Calculated properties

According to DFT (PBEsol), Zr3Co2Cu (110) in P4/mmm, No. 123 (9.0 Å thick) has a work function of 3.81 eV.

At the DFT (r2SCAN) level, Zr2Ti2CrN5 in I4mm, No. 107 (remark: not the ground state) shows a density of states within about 0.2 eV of the Fermi level of 0.361 states/eV per atom, a spin polarisation near the Fermi level of -0.63 % and a largest spin moment on one atom of 2.617 μB.

According to SG4, Cu at the Al position (Cu_Al) in 211 MAX phase V2AlC (12.5% Cu-doped) has a density of states within about 0.4 eV of the Fermi level of 0.572 states/eV per atom.

At the DFT (LDA) level, NiAs-type TiSe (11-20) (10.1 Å thick) shows a work function of 4.19 eV.

At the DFT (PBEsol) level, TiMnRuAl in F-43m shows a density of states within about 0.4 eV of the Fermi level of 0.831 states/eV per atom, a spin polarisation near the Fermi level of -77.51 % and a largest spin moment on one atom of 2.018 μB.

At the DFT (PBEsol) level, PbCd4Te5 (100) in Imm2, No. 44 (6.9 Å thick) shows a theoretical band gap of 1.22 eV.

According to DFT (LDA), Sb substituting for C (site 1 of 3) in Cu2C3S3 in P-1 (1 in 12) (remark: doubtful: it includes the strain energy of another functional's geometry) has a substitution energy of 2.89 eV.

According to hybrid DFT (HSE06), CsRbNbVN4 in F-43m, No. 216 has a density of 4.466 g/cm³, a mean distance to the nearest neighbour of 2.239 Å, a lattice constant a of 8.537 Å, a mean distance from V to its 4 nearest neighbours of 1.783 Å and a mean distance from Nb to its 4 nearest neighbours of 1.913 Å.

According to hybrid DFT (HSE06), Cd at the Mg position (Cd_Mg) (site 1 of 2) in clinopyroxene MgGeO3 in C2/c, No. 15 (1 of 8 replaced) has a theoretical widest gap near the Fermi level of 4.392 eV and a theoretical gap between filled and empty levels of 4.392 eV. Measurements on undoped MgGeO3 (Pbca) find an optical gap of 5.68 eV (polycrystal, 295 K, diffuse reflectance).

At the PET-OMat-S (machine-learned potential) level, Sc2Pt4Zn3 in C2/m shows a formation energy of -0.86 eV per atom.

At the DFT (r2SCAN) level, CuIn2Sb2 (001) in P21/c, No. 14 (8.4 Å thick) (remark: doubtful) shows a density of states within about 0.2 eV of the Fermi level of 0.214 states/eV per atom.

At the DFT (PBEsol) level, C at the O position (C_O) in zircon-type ScVO4 (1 of 24 replaced) shows a substitution energy of 8.42 eV.